Simulation summary

Compound & Space group & Case & Method & Remark & Volume [Å³ per atom] & expt. \\
\hline
GaLuO3 & R3m & - & r²SCAN & - & 12.8 & - \\
AlGa₃N₂As₂ & Pm & - & MACE-MPA-0 (machine-learned potential) & - & 16.8 & - \\
Zn₂LiSbSe₄ & I4̄2m & - & PBEsol & - & 25.2 & - \\
N & P6₃/mmc & +1% biaxial strain in the (0001) plane & r2SCAN+D3(BJ) & doubtful: two programs disagree under rev-vdW-DF2 & 20.4 & - \\
Mo₃ZrS₈ & Imm2 & -1% biaxial strain in the (010) plane & r2SCAN+D3(BJ) & - & 18.5 & - \\
Pb2MgSe3 & Immm & - & PBEsol & - & 25.8 & - \\
NbB12 & Fm-3m & - & PET-OMat-S (machine-learned potential) & - & 7.6 & - \\
In3GeBi & P21/m & - & HSE06 & - & 26.6 & - \\
Ge4SSe2Te & P2/m & at 1.5 GPa & PBEsol & - & 21.5 & - \\
WMnFeGa & F-43m & - & PBEsol & - & 12.2 & - \\
AlIn₃N₃P & P3m1 & - & r²SCAN & - & 16.4 & - \\
Rb2GeBr2I2 & I4/mmm & +2% biaxial strain in the (001) plane & PET-OMat-S (machine-learned potential) & - & 42.8 & - \\
MoV₂O₆ & P3̄1m & +2.4% biaxial strain in the (0001) plane & CHGNet 0.3.0 (machine-learned potential) & - & 10.9 & - \\
AgBa₂SbO₆ & I4/m & +1.2% uniaxial strain along [001] & SevenNet-0+D3(BJ) (machine-learned potential) & - & 14.9 & - \\
Sc4CoCu3 & P4/mmm & - & MACE-MPA-0 (machine-learned potential) & - & 16.8 & - \\
Pb3O4 & P42/mbc & -2.4% uniaxial strain along [110] & PET-OMat-S (machine-learned potential) & - & 19.4 & unstrained Pb3O4 (P42/mbc): volume 18.20 Å³/atom (293 K, diffraction) \\
VWO4 & Pmn21 & - & HISS & doubtful: it relaxed to a cell whose proportions differ from the given one's by over 8% & 11.9 & - \\
C₄H₁₂Cl₂CoN₂₀ & P4nc & at 4 GPa & r2SCAN+rVV10 & - & 8.6 & C4H12Cl2CoN20 (P4nc) at ambient pressure: volume 10.23 Å³/atom (153 K, diffraction) \\
InZnAuSe₃ & Cm & P1 order with 57% unlike pairs & PET-OMAD-S (machine-learned potential) & - & 25.2 & - \\
Ru2BiO6 & P-31m & +2% biaxial strain in the (0001) plane & OFR2 & - & 12.5 & - \\
In2AlGaS4 & C2 & - & r²SCAN & - & 24.7 & - \\
SiSe₂ & P3̄m1 & -1% uniaxial strain along [11-20] & HSE06+D3 & - & 21.5 & unstrained SiSe2 (Ibam): volume 28.28 Å³/atom (diffraction) \\
Ti5Rh3 & Im-3m & - & PBEsol & - & 14.6 & - \\
LaKS₂ & R3̄m & - & HSE06 & - & 29.2 & volume 28.79 Å³/atom (300 K, diffraction) \\
PbSiGe₆ & I4̄ & -0.75% biaxial strain in the (110) plane & r²SCAN & - & 24.0 & - \\
InRb₂H₅ & P4/mmm & - & PET-OMAD-S (machine-learned potential) & - & 18.9 & - \\
HfMgN₂ & P3m1 & - & SCAN+rVV10 & - & 12.2 & - \\
Ni₃Li₂As & R3̄m & - & r²SCAN & - & 12.6 & - \\
Ag₂Rh₄HfSi & P4/mmm & - & PBEsol & - & 14.7 & - \\
AlGa₂BP₃Sb & P3m1 & +0.75% biaxial strain in the (0001) plane & r²SCAN & - & 20.3 & - \\
V₂TaSi₆ & C222 & at 7.5 GPa & MACE-MPA-0 (machine-learned potential) & - & 12.9 & - \\
HfAl2F8 & C2/m & - & r²SCAN & - & 13.2 & - \\